Calculated properties

Formula	Space group	System	Functional	Remark	Result	observed
Ge2P2Te	-	sheet, -2.4% in-plane biaxial strain	MACE-MPA-0 (machine-learned potential)	without LO-TO splitting	highest zone-center phonon 343 cm⁻¹	-
CuNbO3	R-3c, no. 167	under biaxial strain of +2% in the (0001) plane	LDA+SOC	-	calculated smallest direct gap 0.345 eV	unstrained CuNbO3 (C2/m): smallest direct gap 2.09 eV (powder, diffuse reflectance)